Computed values

Formula, Symmetry, System, experiment, Theory, Remark, Result
Cs2AuAlI6, "P4/mmm, No. 123", -, -, MACE-MPA-0 (machine-learned potential), -, shear modulus (Hill average) 8.35 GPa; Young's modulus (Hill average) 21.76 GPa; elastic constant C11 38.30 GPa; elastic constant C12 15.34 GPa; elastic constant C13 10.15 GPa; elastic constant C33 24.36 GPa
MgZnSi4O10, "Amm2, No. 38", -, -, r2SCAN, -, shear modulus (Hill average) 91.30 GPa; Young's modulus (Hill average) 237.1 GPa; Poisson's ratio (Hill average) 0.299; longitudinal speed of sound in a polycrystal 8.978 km/s; transverse speed of sound in a polycrystal 4.810 km/s
double perovskite Cs2AgInBr6, -, -, -, PBE, -, shear modulus (Hill average) 3.94 GPa; Young's modulus (Hill average) 11.14 GPa; elastic constant C11 23.32 GPa; elastic constant C12 21.04 GPa; elastic constant C44 8.42 GPa
LiMgAs, "P4/nmm, No. 129", -, -, PET-OMat-S (machine-learned potential), -, shear modulus (Hill average) 39.18 GPa; Young's modulus (Hill average) 93.98 GPa; elastic constant C11 119.1 GPa; elastic constant C12 15.71 GPa; elastic constant C13 26.13 GPa; elastic constant C33 95.45 GPa
BN, "F-43m, No. 216", -, "shear modulus = 405 GPa (cubic (c-BN)), Young's modulus = 850 GPa (cubic, ceramic, 298 K)", rev-vdW-DF2, -, shear modulus (Hill average) 386.0 GPa; Young's modulus (Hill average) 864.1 GPa; energy relative to the P-6m2 structure -5.07 meV/atom
SrHgPCl, Pmm2, -, -, MACE-MPA-0 (machine-learned potential), -, shear modulus (Hill average) 9.44 GPa; Young's modulus (Hill average) 24.82 GPa; Poisson's ratio (Hill average) 0.314; longitudinal speed of sound in a polycrystal 2.674 km/s; transverse speed of sound in a polycrystal 1.392 km/s; elastic Debye temperature 148.9 K
AuGaGeSe4, "I-4, No. 82", -, -, PET-OMat-S+D3(BJ) (machine-learned potential), -, shear modulus (Hill average) 20.81 GPa; Young's modulus (Hill average) 53.37 GPa; elastic constant C11 57.38 GPa; elastic constant C12 30.82 GPa; elastic constant C13 33.07 GPa; elastic constant C33 59.74 GPa
SrZrNi2Sb2, "R3m, No. 160", -, -, MACE-MPA-0 (machine-learned potential), -, shear modulus (Hill average) 36.14 GPa; Young's modulus (Hill average) 90.12 GPa; elastic constant C11 135.5 GPa; elastic constant C12 46.70 GPa; elastic constant C13 37.76 GPa; elastic constant C33 62.10 GPa
Co2AgAl, "P-6m2, No. 187", -, -, SevenNet-0 (machine-learned potential), -, shear modulus (Hill average) 44.68 GPa; Young's modulus (Hill average) 118.9 GPa; elastic constant C11 200.2 GPa; elastic constant C12 135.5 GPa; elastic constant C13 58.49 GPa; elastic constant C33 173.8 GPa
TiSiO4, "P-421m, No. 113", keeping the GeSiO4 lattice, -, rigid-ion Morse (force field), -, shear modulus (Hill average) 168.5 GPa; Young's modulus (Hill average) 432.6 GPa; elastic constant C11 494.7 GPa; elastic constant C12 229.2 GPa; elastic constant C13 229.6 GPa; elastic constant C33 659.4 GPa
Si, "Ia-3, No. 206", -, "Si (Fd-3m): shear modulus = 68.1 GPa (treated as isotropic solid), Young's modulus = 165 GPa (single crystal, whisker), longitudinal speed of sound = 9050 m/s, or 9.05 km/s (average value); Si (cubic, Fd-3m): Knoop hardness = 1150 kgf/mm² (298 K); Si (phase not stated): Poisson's ratio = 0.22 (isotropic average)", modified Tersoff (force field), -, shear modulus (Hill average) 19.26 GPa; Young's modulus (Hill average) 54.19 GPa; energy relative to the diamond structure 212.5 meV/atom; Poisson's ratio (Hill average) 0.406; Vickers hardness (empirical estimate) 2.909 GPa; longitudinal speed of sound in a polycrystal 6.891 km/s
wurtzite AlN, P63mc, -, "shear modulus = 130 GPa, Young's modulus = 308 GPa (298 K), C11 = 402.5 GPa (wurtzite), C12 = 148.5 GPa (single crystal, 300 K), C13 = 98.9 GPa (single crystal, 300 K)", PBE, -, shear modulus (Hill average) 121.4 GPa; Young's modulus (Hill average) 301.5 GPa; elastic constant C11 375.3 GPa; elastic constant C12 127.8 GPa; elastic constant C13 97.57 GPa
Pb3NAs, "Pnma, No. 62", -, -, PET-OMat-S (machine-learned potential), doubtful: it relaxed to a cell whose proportions differ from the given one's by over 8%, shear modulus (Hill average) 8.86 GPa; Young's modulus (Hill average) 25.20 GPa; Poisson's ratio (Hill average) 0.422; longitudinal speed of sound in a polycrystal 2.639 km/s; transverse speed of sound in a polycrystal 0.968 km/s; elastic Debye temperature 112.0 K
Cd2Cu2S3Se, "Cm, No. 8", -, -, SevenNet-l3i5 (machine-learned potential), -, shear modulus (Hill average) 11.88 GPa; Young's modulus (Hill average) 33.35 GPa; Poisson's ratio (Hill average) 0.403; longitudinal speed of sound in a polycrystal 3.879 km/s; transverse speed of sound in a polycrystal 1.563 km/s; elastic Debye temperature 186.7 K
Ga2PSb, P3m1, on the lattice of In2PSb, -, PET-OMAD-S (machine-learned potential), -, shear modulus (Hill average) 24.46 GPa; Young's modulus (Hill average) 51.63 GPa; elastic constant C11 52.22 GPa; elastic constant C12 6.58 GPa; elastic constant C13 -1.15 GPa; elastic constant C33 61.11 GPa
CoIr2Si6, "I4/mmm, No. 139", -, -, PET-OMat-S (machine-learned potential), -, shear modulus (Hill average) 37.13 GPa; Young's modulus (Hill average) 103.5 GPa; elastic constant C11 221.2 GPa; elastic constant C12 98.91 GPa; elastic constant C13 159.7 GPa; elastic constant C33 215.2 GPa
WMoO6, "P21, No. 4", -, -, PET-MAD-S 1.6 (machine-learned potential), -, shear modulus (Hill average) 47.41 GPa; Young's modulus (Hill average) 115.6 GPa
SrGa2, "P6/mmm, No. 191", -, -, MACE-MPA-0 (machine-learned potential), -, shear modulus (Hill average) 31.58 GPa; Young's modulus (Hill average) 75.67 GPa; elastic constant C11 100.5 GPa; elastic constant C12 23.27 GPa; elastic constant C13 19.84 GPa; elastic constant C33 60.39 GPa
Sn3Si5, P-43m, -, -, GFN1-xTB (tight binding), -, shear modulus (Hill average) 26.06 GPa; Young's modulus (Hill average) 69.86 GPa; elastic constant C11 100.6 GPa; elastic constant C12 59.12 GPa; elastic constant C44 30.37 GPa; Poisson's ratio (Hill average) 0.340
AlPd6Au, P4/mmm, -, -, SevenNet-0 (machine-learned potential), -, shear modulus (Hill average) 31.71 GPa; Young's modulus (Hill average) 88.97 GPa; elastic constant C11 170.2 GPa; elastic constant C12 143.6 GPa; elastic constant C13 142.1 GPa; elastic constant C33 176.2 GPa
Ca4BiNbS8, C2/m, -, -, PET-MAD-S 1.6 (machine-learned potential), -, shear modulus (Hill average) 20.81 GPa; Young's modulus (Hill average) 54.25 GPa
Lu2GaScO6, "P-6m2, No. 187", -, -, MACE-MPA-0+D3(BJ) (machine-learned potential), -, shear modulus (Hill average) 74.96 GPa; Young's modulus (Hill average) 195.4 GPa; elastic constant C11 260.8 GPa; elastic constant C12 134.5 GPa; elastic constant C13 120.3 GPa; elastic constant C33 227.3 GPa
Sr2RuSnO6, "P4/mmm, No. 123", -, -, SevenNet-l3i5 (machine-learned potential), -, shear modulus (Hill average) 70.47 GPa; Young's modulus (Hill average) 183.2 GPa; elastic constant C11 256.4 GPa; elastic constant C12 128.2 GPa; elastic constant C13 92.33 GPa; elastic constant C33 240.3 GPa
GaAlP2, R3m, -, -, GFN1-xTB (tight binding), -, shear modulus (Hill average) 38.17 GPa; Young's modulus (Hill average) 96.65 GPa; elastic constant C11 127.4 GPa; elastic constant C12 44.36 GPa; elastic constant C13 35.64 GPa; elastic constant C33 133.8 GPa